DFT results

Bi2Al4O9 [Pbam], +1% biaxial strain in the (001) plane by PET-OMAD-S (machine-learned potential) => average volume per atom 12.1 Å³ per atom [observed: unstrained Bi2Al4O9 (Pbam): volume 11.90 Å³/atom (diffraction)]
MgZnHf2O6 [R3] by PBEsol => average volume per atom 11.3 Å³ per atom
Co3Sn2 [R-3m], (0001) plane strained biaxially by +4.5% by PBEsol => average volume per atom 15.6 Å³ per atom
AgIn3 [I4/mmm] by PBEsol => average volume per atom 22.3 Å³ per atom
rhombohedral lanthanum aluminum oxide, +0.75% [11-20] uniaxial strain by PBEsol => average volume per atom 10.8 Å³ per atom [observed: unstrained LaAlO3 (R-3c): volume 11.05 Å³/atom (diffraction)]
BiI3 [P-31m] by PBE+D3 => average volume per atom 45.2 Å³ per atom [observed: BiI3 (R-3): volume 42.23 Å³/atom (diffraction)]
CuInHf2O6 [P4/mmm] by PBE => average volume per atom 13.5 Å³ per atom
FeCoPd2 [Cmmm] by EAM (force field) => average volume per atom 13.2 Å³ per atom
Fe6CuSn4 [R-3m] by PBEsol => average volume per atom 14.9 Å³ per atom
CaMgGe [F-43m], (111) plane strained biaxially by -3% by r2SCAN => average volume per atom 24.9 Å³ per atom
RuPdGe [P4/nmm] by LDA => average volume per atom 14.7 Å³ per atom
ferroelectric orthorhombic zirconium oxide by PBEsol => average volume per atom 11.2 Å³ per atom [observed: volume 11.28 Å³/atom (diffraction)]
Sr2TiNbO6 [P4/mmm], +1.2% [001] uniaxial strain by PBEsol => average volume per atom 12.5 Å³ per atom
TiW2 [I4/mmm] by EAM (force field) => average volume per atom 16.4 Å³ per atom
Nb4S3Se5 [P3m1], -1.5% biaxial strain in the (0001) plane by PBE+D3(BJ) => average volume per atom 19.2 Å³ per atom
ZrTi3Si8 [Amm2], +1.5% [100] uniaxial strain by PBEsol => average volume per atom 14.6 Å³ per atom
Na2Ge2Br3I3 [Pmmm], at 1.5 GPa by PBE => average volume per atom 34.8 Å³ per atom
HgZn3Se2Te2 [P3m1], (0001) plane strained biaxially by -1.5% by Stillinger-Weber (force field) => average volume per atom 26.1 Å³ per atom
HfNb3Si8 [C222] by PBE => average volume per atom 15.1 Å³ per atom
Pt7NiGeSi7 [Pm] by r²SCAN+rVV10 => average volume per atom 14.8 Å³ per atom
Mo9PtRuCu [P4mm] by PBEsol => average volume per atom 14.8 Å³ per atom
LaHfNO2 [Pmma] by PBEsol => average volume per atom 13.8 Å³ per atom
CsRbPtCl6 [F-43m], external pressure of 3 GPa by PBE => average volume per atom 26.2 Å³ per atom
ZrS2 [P-3m1] by r²SCAN+rVV10 => average volume per atom 22.8 Å³ per atom
TiNbGa2 [Pmmm], -0.75% biaxial strain in the (001) plane by PBEsol => average volume per atom 15.4 Å³ per atom
GaAlB2N4 [Cm] by r²SCAN+D3(BJ) => average volume per atom 8.2 Å³ per atom
Sr2GaSbO6 [Fm-3m] by PBEsol => average volume per atom 12.2 Å³ per atom
CSiO4 [P-6m2] by PBE => average volume per atom 13.6 Å³ per atom
Co2Ni3Si10 [I4/mmm], (001) plane strained biaxially by -1.5% by GFN1-xTB (tight binding) => average volume per atom 14.4 Å³ per atom
Ga2AlP2As [P3m1] by MS2 => average volume per atom 21.4 Å³ per atom
BaAlGa [P-6m2] by PBEsol+D3(BJ) => average volume per atom 28.0 Å³ per atom
TaSiC2 [P3m1] by PBEsol => average volume per atom 12.1 Å³ per atom